With r2SCAN, we obtain for TlPbRu₂O₇ (Imma, #74) an average volume per atom of 12.4 Å³/atom.
With r2SCAN, we obtain for NaBa₂Sr₂SiS₄ (P4̄, #81) a calculated density of 3.56 g/cm³, a formation energy with respect to competing phases of 46 meV atom⁻¹ and a cohesive energy of 4.45 eV/atom.
With r2SCAN+rVV10, we obtain for NdNiB (P4/nmm, #129) a calculated density of 6.94 g/cm³, a formation energy with respect to competing phases of 47 meV atom⁻¹ and a density of states at the Fermi energy of 0.55 per eV per atom.
Calculations on AlIrO3 (P63/mmc) with r2SCAN yield a shear modulus of elasticity of 131 GPa and an E of 337 GPa.
Calculations on Heusler NdAg₂In with r2SCAN yield a shear modulus of elasticity of 25 GPa and an E of 68 GPa.
With r2SCAN+rVV10, we obtain for Sr₅Ti₄NbN₁₀ (P4/n, #85) an E_f of -1.60 eV/atom.
Calculations on Os₃AlSi₂ (P3̄m1, #164) with r2SCAN yield an average volume per atom of 12.8 Å³/atom.
Calculations on Na3HI2 (Immm) (no spin) with r2SCAN+rVV10 yield an average volume per atom of 27.2 Å³/atom.
With r2SCAN+rVV10, we obtain for CsPb14GdS16 (P4/mmm) an E_f of -0.81 eV/atom.
Calculations on Li₂Ti₂Ge₂O₉ (P3̄c1, #165) with r2SCAN yield an average volume per atom of 9.9 Å³/atom.
With r2SCAN, we obtain for MgRe₂N₄ (P2, #3) an E_f of -0.53 eV/atom.
Measurements on CsSnCl3 (cubic perovskite, Pm-3m) find a band gap of 2.83 eV (powder, 300 K, UV-visible diffuse reflectance). Measurements on CsSnCl3 (monoclinic, P21/c) find a density of 3.45 g/cm³ (single crystal, directly measured density). Calculations on cesium trichlorostannate (CsSnCl₃) (Pnma, #62) with HSE06 yield a calculated lowest direct bandgap of 1.82 eV, a calculated energy gap including spin-orbit interaction of 1.49 eV, a calculated density of 3.42 g/cm³ and a formation energy with respect to competing phases of 22 meV atom⁻¹.
Calculations on ScO (Fm-3m) with r2SCAN yield a calculated density of 4.62 g/cm³, a formation energy with respect to competing phases of 99 meV atom⁻¹, a cohesive energy of 6.54 eV/atom and a density of states at the Fermi energy of 0.45 per eV per atom.
With r2SCAN, we obtain for Li₁₅MnPO₇ (P1, #1) a largest atomic magnetic moment of 3.77 Bohr magnetons, a magnetization of 0.00 T and an energy gain of the FM state over the most stable alternative spin configuration of -23 meV per magnetic atom.
Calculations on SnS2 (P-3c1) with r2SCAN+rVV10 yield a net spin moment of 0.00 μ_B/atom.
Calculations on GaSi₁₈As₆ (P3̄1m, #162) with r2SCAN yield a calculated density of 3.12 g/cm³, a formation energy with respect to competing phases of 95 meV atom⁻¹, a cohesive energy of 4.15 eV/atom and a density of states at the Fermi energy of 0.19 per eV per atom.